Compound & Space group & Case & Functional & Remark & Result & expt. \\
\hline
Sr$_{3}$SnHf$_{2}$O$_{9}$ & Cmmm & - & r²SCAN & doubtful: it includes the strain energy of another functional's geometry & ΔE$_{f}$ -3.33 eV per atom & - \\
Au & - & neutral Va$_{\mathrm{Au}}$, 27 atoms/cell & GGA-PBEsol & - & average outward displacement of the defect's nearest neighbors -0.054 angstrom; max. displacement of host atoms 0.054 angstrom & - \\
HfSn$_{2}$S$_{5}$Se & P3m1 & neutral Va$_{\mathrm{S}}$ (site 2 of 5), 36-atom supercell, elemental reference states & r2SCAN+D3(BJ) & doubtful & E$_{form}$ 2.10 eV & - \\
Li$_{4}$AgCl$_{5}$ & I4/mmm & Se$_{\mathrm{Cl}}$ (next to 1 Ag and 5 Li), 20% Se-doped & HSE & doubtful & total spin moment per cell 0.000 μB; largest atomic spin magnetic moment 0.000 μB & - \\
NaAsF$_{6}$ & - & thin film exposing the (001) face, ≈8-Å-thick layer with the outermost F substituted by Br, indices in the ordered crystal's lattice basis & LAK & - & ionization potential (IP) 7.84 eV & - \\
Ni & Fm-3m & (111) surface, 6.0 Å film & LDA & - & N(E) within ~0.2 eV of E$_{F}$ 1.888 states/eV per atom; spin polarization P close to the Fermi level -83.56 %; largest atomic spin magnetic moment 0.744 μB & - \\
GaAl2P3 & P3m1 & (11-20) surface, 3.9 Å film & revPBE & doubtful: it includes the strain energy of another functional's geometry & surface energy 0.62 J/m^2 & - \\
Ga$_{6}$P$_{2}$AsSb$_{3}$ & P3m1 & neutral Ga$_{\mathrm{P}}$ (site 1 of 2), 36-atom supercell, elemental reference states & GGA-PBEsol & - & E$_{form}$ 1.67 eV & - \\
HfSnSi$_{2}$O$_{8}$ & I-4m2 & - & HSE & - & computed energy gap 4.38 eV & - \\
C & R-3m & Ga substituting for C, under +0.5% of biaxial strain in the (111) plane, 1 in 32 & GGA-PBEsol & - & computed largest E$_{g}$ near the Fermi energy 3.124 eV; computed HOMO-LUMO energy gap ΔE$_{HL}$ 0.000 eV & undoped C (phase not stated): band gap 5.2 eV \\
Ag2CdTiO4 & P-3m1 & Zr substituting for Ti, 1 in 4 & GGA-PBEsol & - & N(E) within ~0.4 eV of E$_{F}$ 0.698 states/eV per atom & - \\
zinc-blende AlP & F-43m & neutral H interstitial, 54-atom cell, P-rich & GGA-PBEsol & doubtful & E$_{form}$ 1.69 eV & - \\
V$_{2}$ON & P4/mmm & - & PET-MAD-S 1.6 (machine-learned potential) & - & enthalpy of mixing ΔH$_{mix}$ from the Fm-3m end members VO and VN 1.471 meV atom⁻¹ & - \\
Mo$_{2}$STe$_{3}$ & P3m1 & neutral H$_{\mathrm{i}}$, 24-atom supercell, elemental reference states & rev-vdW-DF2 & - & E$_{form}$ 0.44 eV & - \\
2H-WS2 & P63/mmc & - & rev-vdW-DF2 & - & mean atomic volume 18.0 Å³ per atom & volume 17.68 Å³/atom (diffraction) \\
PbCd$_{5}$SeS$_{4}$Te & Cm & - & GGA-PBEsol & - & mean atomic volume 27.7 Å³ per atom & - \\
AuCo$_{2}$Sn & P-6m2 & Pd$_{\mathrm{Au}}$, 25% Pd-doped & GGA-PBEsol & - & unit cell dimension a 3.969 angstrom; cell length c 4.662 angstrom; ⟨d⟩ from the doped site to its 6 NNs 2.558 angstrom; relative change in volume per atom -1.012 % & - \\
SnSi$_{2}$(010) slab & Imm2 & d$_{slab}$ = 6.2 Å, hydrogen termination & GGA-PBE & - & slab thickness between the outermost non-H nuclei 4.040 angstrom; shortest distance between non-H atoms 2.360 angstrom & - \\
GeSi$_{11}$ & P3m1 & As$_{\mathrm{Si}}$ (site 3 of 11), 1 in every 33 substituted & GFN1-xTB (tight binding) & - & computed largest E$_{g}$ near the Fermi energy 0.332 eV; computed HOMO-LUMO energy gap ΔE$_{HL}$ 0.000 eV & - \\
NiCuSi(110) slab & F-43m & 9.5 Å thick film & revPBE & - & N(E) within ~0.2 eV of E$_{F}$ 0.496 states/eV per atom & - \\
HfTa2C3 & I4/mmm & (001) surface, 20.2 Å film & vdW-DF-cx & - & N(E) within ~0.2 eV of E$_{F}$ 0.336 states/eV per atom & - \\
Ge$_{2}$BiSb$_{3}$Te$_{8}$ & Cm & - & rev-vdW-DF2 & - & mean atomic volume 31.5 Å³ per atom & - \\
TiNbCo$_{4}$ & F-43m & W$_{\mathrm{Nb}}$, 1 in every 4 substituted & WC & - & N(E) within ~0.4 eV of E$_{F}$ 1.535 states/eV per atom; spin polarization P close to the Fermi level -10.43 %; largest atomic spin magnetic moment 0.414 μB & - \\
TiB & Pnma & (001) surface, 9.0 Å film & LDA & - & work function Φ 3.91 eV & - \\